Within GGA-PBE, a free-standing 2D crystal of Bi4Sb2Te9 is found to have an ionisation energy of 4.44 eV.
Au2Pb (Fd-3m) was studied in GGA-PBEsol, where its density equals 15.88 g cm⁻³, its avg. NN distance r_NN equals 2.973 Å, its a-axis length equals 7.952 Å and its average of the 16 shortest interatomic distances from the Pb site equals 3.334 Å. As measured, Au2Pb (Fd-3m) has a = 7.96 Å (295 K, powder X-ray diffraction).